{"compound": "BaSrMo₂O₈", "space_group": "Pm, monoclinic", "system": "(100) biaxial strain, ε_∥ = +1.6%, ε_⊥ = 0", "expt.": "unstrained BaSrMo2O8 (alloy, I41/a): highest zone-centre phonon = 892 cm⁻¹ (FT-Raman)", "method": "DFT (PBEsol)", "remark": "without LO-TO splitting", "highest phonon wavenumber at q = 0 (without LO–TO splitting) [cm⁻¹]": 904}
{"compound": "MgTlO₆Br", "space_group": "P312, trigonal", "method": "vdW-DF-cx", "remark": "without LO-TO splitting", "highest phonon wavenumber at q = 0 (without LO–TO splitting) [cm⁻¹]": 591}
{"compound": "La₂Pd₂SiAs", "space_group": "P6̄m2, hexagonal", "system": "at 2 GPa", "method": "DFT (PBEsol)", "remark": "without LO-TO splitting", "highest phonon wavenumber at q = 0 (without LO–TO splitting) [cm⁻¹]": 300}
{"compound": "Au₃Ag₂In", "space_group": "P6̄m2, hexagonal", "method": "HISS", "remark": "without LO-TO splitting", "highest phonon wavenumber at q = 0 (without LO–TO splitting) [cm⁻¹]": 160}
{"compound": "Ba₂Au₂SnSbGe₄", "space_group": "Amm2, orthorhombic", "method": "DFT (PBEsol)", "remark": "without LO-TO splitting", "highest phonon wavenumber at q = 0 (without LO–TO splitting) [cm⁻¹]": 196}
{"compound": "Cd₂Hg₂SeS₃", "space_group": "C2, monoclinic", "method": "DFT (PBEsol)", "remark": "without LO-TO splitting", "highest phonon wavenumber at q = 0 (without LO–TO splitting) [cm⁻¹]": 278}
{"compound": "KBa₂SbO", "space_group": "P4/mmm, tetragonal", "method": "r2SCAN meta-GGA", "remark": "without LO-TO splitting", "highest phonon wavenumber at q = 0 (without LO–TO splitting) [cm⁻¹]": 288}
{"compound": "ordered GeS₀.₄Se₀.₆", "space_group": "R3̄m, rhombohedral", "method": "DFT (PBEsol)", "remark": "without LO-TO splitting", "highest phonon wavenumber at q = 0 (without LO–TO splitting) [cm⁻¹]": 244}
{"compound": "TiSe₂Cl₂", "space_group": "P1̄, triclinic", "system": "constrained to the ZrSe₂Cl₂ lattice", "method": "HSE06+D3", "remark": "without LO-TO splitting", "highest phonon wavenumber at q = 0 (without LO–TO splitting) [cm⁻¹]": 358}
{"compound": "Ru₂Ga₃", "space_group": "I4/mmm, tetragonal", "system": "[100] axis strained uniaxially by +1.5%", "method": "r2SCAN meta-GGA", "remark": "without LO-TO splitting", "highest phonon wavenumber at q = 0 (without LO–TO splitting) [cm⁻¹]": 241}
{"compound": "In₂AlBN₄", "space_group": "Amm2, orthorhombic", "method": "HSE06 hybrid DFT", "remark": "without LO-TO splitting", "highest phonon wavenumber at q = 0 (without LO–TO splitting) [cm⁻¹]": 800}
{"compound": "SnSe2", "space_group": "R-3m", "method": "optB88-vdW", "remark": "without LO-TO splitting", "highest phonon wavenumber at q = 0 (without LO–TO splitting) [cm⁻¹]": 236}
{"compound": "Ba₂WO₅", "space_group": "Pnma, orthorhombic", "system": "[100] axis strained uniaxially by +2.4%", "method": "r2SCAN meta-GGA", "remark": "without LO-TO splitting", "highest phonon wavenumber at q = 0 (without LO–TO splitting) [cm⁻¹]": 839}
{"compound": "AuInTe4", "space_group": "C2/m", "system": "+1.5% biaxial strain in the (001) plane", "method": "r2SCAN meta-GGA", "remark": "without LO-TO splitting", "highest phonon wavenumber at q = 0 (without LO–TO splitting) [cm⁻¹]": 182}
{"compound": "ordered Sn₀.₄Si₀.₆", "space_group": "Cm, monoclinic", "system": "constrained to the Ge₂Si₃ lattice", "method": "PET-OMat-S (machine-learned potential)", "remark": "without LO-TO splitting", "highest phonon wavenumber at q = 0 (without LO–TO splitting) [cm⁻¹]": 574}
{"compound": "TaWN", "space_group": "P4/nmm, tetragonal", "method": "PET-OMAD-S (machine-learned potential)", "remark": "without LO-TO splitting", "highest phonon wavenumber at q = 0 (without LO–TO splitting) [cm⁻¹]": 615}
{"compound": "Ag4AuSn", "space_group": "C2", "system": "-3.6% uniaxial strain along [001], other dimensions held", "method": "r2SCAN meta-GGA", "remark": "without LO-TO splitting", "highest phonon wavenumber at q = 0 (without LO–TO splitting) [cm⁻¹]": 176}
{"compound": "ZrV₃B₈", "space_group": "P6/mmm, hexagonal", "method": "DFT (PBEsol)", "remark": "without LO-TO splitting", "highest phonon wavenumber at q = 0 (without LO–TO splitting) [cm⁻¹]": 888}
{"compound": "ordered Ge₀.₂₅Sn₀.₇₅O₂", "space_group": "Pmmm, orthorhombic", "method": "PET-OMAD-S (machine-learned potential)", "remark": "without LO-TO splitting", "highest phonon wavenumber at q = 0 (without LO–TO splitting) [cm⁻¹]": 785}
{"compound": "Hf₂RhCu₃", "space_group": "P4mm, tetragonal", "method": "DFT (PBEsol)", "remark": "without LO-TO splitting", "highest phonon wavenumber at q = 0 (without LO–TO splitting) [cm⁻¹]": 206}
{"compound": "TaRu3In2", "space_group": "P4/mmm", "method": "HISS", "remark": "without LO-TO splitting", "highest phonon wavenumber at q = 0 (without LO–TO splitting) [cm⁻¹]": 257}
{"compound": "HfPdIn2", "space_group": "P4/mmm", "method": "PET-MAD-S 1.6 (machine-learned potential)", "remark": "without LO-TO splitting", "highest phonon wavenumber at q = 0 (without LO–TO splitting) [cm⁻¹]": 151}
{"compound": "MgSeO4", "space_group": "Pmn21", "method": "DFT (PBEsol)", "remark": "without LO-TO splitting", "highest phonon wavenumber at q = 0 (without LO–TO splitting) [cm⁻¹]": 921}
{"compound": "K₂NaI₂Br", "space_group": "Immm, orthorhombic", "method": "r2SCAN meta-GGA", "remark": "without LO-TO splitting", "highest phonon wavenumber at q = 0 (without LO–TO splitting) [cm⁻¹]": 139}